Crystal  Space group  Case  Functional  Remark  Result  experiment
CdPd2  Fd-3m  -  DFT (r2SCAN)  -  enthalpy of formation -0.18 eV per atom  -
Sr2NiTeO6  I4/m  ε_[001] = +1%, uniaxial  PBE+U  not the ground state  max. atomic spin moment ms 1.827 Bohr magnetons  -
Mn2PCl  R-3m  at 3 gigapascals  DFT-PBE  -  volume strain εV -4.856 %  -
Ti2AlO4  Fd-3m  at 12 GPa  DFT-PBEsol  -  length of lattice vector a 8.137 Å; D_calc 4.604 g/cm3; average distance from each atom to its closest neighbor 1.825 Å; d_min(Al–first shell) 1.736 Å; distance from aluminum to the furthest atom in its first coordination sphere 1.736 Å; volume strain εV -4.719 %  -
Sr2HfNbO6  P4/mmm  -  SevenNet-l3i5 (machine-learned potential)  -  C44 50.74 GPa; Poisson's ratio νH in the Hill approximation 0.308; longitudinal acoustic velocity (polycrystalline average) 6.382 km/s; shear sound speed (polycrystalline) 3.362 km/s; θD^el 464.5 K  -
PtCoSi4  R-3m  -  LAK  -  theoretical band gap Eg 0.00 eV  -
Ga2LuAlO6  R3  -  DFT-PBE  -  average electron effective mass 0.30 m_0  -
Pd  Fm-3m  at 7.5 GPa  DFT (r2SCAN)  -  density of electronic states g(E) within roughly 0.2 eV on either side of the Fermi level 1.949 states/eV per atom; ⟨vF⟩ 3.096 10⁵ m/s  -
Se  P3121  under biaxial strain of -3% in the (0001) plane  PBE+D3(BJ)  -  (0001) out-of-plane strain 1.746 %  -
Ga3BAs4  P-43m  -  DFT-PBE  -  length of lattice vector a 5.531 Å; D_calc 5.099 g/cm3; average distance from each atom to its closest neighbor 2.288 Å  -
Ca2Zn3Se2Te3  R3m  -  DFT (r2SCAN)  -  theoretical band gap Eg 0.99 eV  -
Ga3AlB2N6  Cm  -  DFT (r2SCAN)  -  theoretical band gap Eg 3.23 eV  -
Zr3Sn  Fm-3m  ε_[111] = +4.5%, uniaxial  DFT (r2SCAN)  -  density of electronic states g(E) within roughly 0.2 eV on either side of the Fermi level 1.506 states/eV per atom; ⟨vF⟩ 2.145 10⁵ m/s; E_strained − E_unstrained 16.65 meV atom⁻¹; stress along the uniaxial loading direction (positive for tension) 5.325 GPa  -
matlockite-type BiOI  -  -  GW (G0W0@LDA)  -  theoretical band gap Eg 2.63 eV  band gap = 1.71 eV (powder, optical absorption edge)
FeMoPBi  P3m1  -  SCAN  -  net magnetization 0.43 μB per atom  -
Fe2AsCl  P-6m2  -  DFT-PBEsol  -  V/N 15.4 A^3/atom  -